{"formula": "RbAgO2", "sg": "Cmcm", "xc": "r²SCAN+rVV10", "theoretical density [g/cm^3]": 4.62, "energy above the convex hull of competing phases [meV per atom]": 9, "cohesive energy Ec [eV per atom]": 3.20}
{"formula": "Cu4CdIn", "sg": "F-43m", "xc": "linear response in PBEsol", "electron-phonon interaction constant λ": 0.40}
{"formula": "Pt7Al", "sg": "Fm-3m", "xc": "r²SCAN", "V/N [Å³ per atom]": 15}
{"formula": "NdPO4", "sg": "P6222", "xc": "r²SCAN", "V/N [Å³ per atom]": 16, "measured": "NdPO4 (P21/c): volume = 12.14 Å³/atom (diffraction)"}